Simulation summary

C14 TiCr2 [P63/mmc]; vdW-DF3-opt1; density of electronic states g(E) within roughly 0.4 eV on either side of the Fermi level: 0.790 states/eV per atom
Ta2WSnS8 [Cm], at 2 GPa; vdW-DF3-opt1; density of electronic states g(E) within roughly 0.4 eV on either side of the Fermi level: 0.385 states/eV per atom
Mo3RuIrPt [Amm2], +2.4% uniaxial deformation along [001]; r2SCAN meta-GGA; density of electronic states g(E) within roughly 0.4 eV on either side of the Fermi level: 0.763 states/eV per atom; σ (uniaxial, tension positive): 7.191 GPa
CoMoSe4 [P2/c]; r2SCAN meta-GGA; density of electronic states g(E) within roughly 0.4 eV on either side of the Fermi level: 0.535 states/eV per atom
Pt3ZnSb2 [Cmcm]; SOGGA11; density of electronic states g(E) within roughly 0.4 eV on either side of the Fermi level: 0.386 states/eV per atom
VAu6Cu [P4/mmm]; DFT-LDA; density of electronic states g(E) within roughly 0.4 eV on either side of the Fermi level: 0.754 states/eV per atom; maximum local spin moment: 2.263 Bohr magnetons
TiVRh [P2/c], at 5 GPa; r2SCAN meta-GGA; density of electronic states g(E) within roughly 0.4 eV on either side of the Fermi level: 0.947 states/eV per atom
NbWSe5 [P2_1/m], (100)-plane biaxial strain: +2.4%; rev-vdW-DF2; density of electronic states g(E) within roughly 0.4 eV on either side of the Fermi level: 0.236 states/eV per atom; strain energy Es: 10.29 meV per atom; average of the two in-plane principal stresses (tension taken as positive): 3.133 GPa
Pd5NiSi6 [C2/m]; BEEF-vdW; density of electronic states g(E) within roughly 0.4 eV on either side of the Fermi level: 0.370 states/eV per atom
Mg5SnSe4Te2 [Pmm2]; r2SCAN meta-GGA; density of electronic states g(E) within roughly 0.4 eV on either side of the Fermi level: 0.192 states/eV per atom
UPd2Si2 [I4/mmm], (001)-plane biaxial strain: +1.2%; MS1; density of electronic states g(E) within roughly 0.4 eV on either side of the Fermi level: 1.377 states/eV per atom; maximum local spin moment: 2.095 Bohr magnetons; strain energy Es: 3.080 meV per atom; average of the two in-plane principal stresses (tension taken as positive): 2.198 GPa [measured: unstrained UPd2Si2 (I4/mmm): ordered moment 2.3 μB (for U)]
MnCu4In [F-43m], spins up-up-down-down; DFT (PBEsol); density of electronic states g(E) within roughly 0.4 eV on either side of the Fermi level: 0.461 states/eV per atom; maximum local spin moment: 3.781 Bohr magnetons [measured: MnCu4In (P63mc): ordered moment 4.5 μB (for Mn, at 22 K, by neutron diffraction)]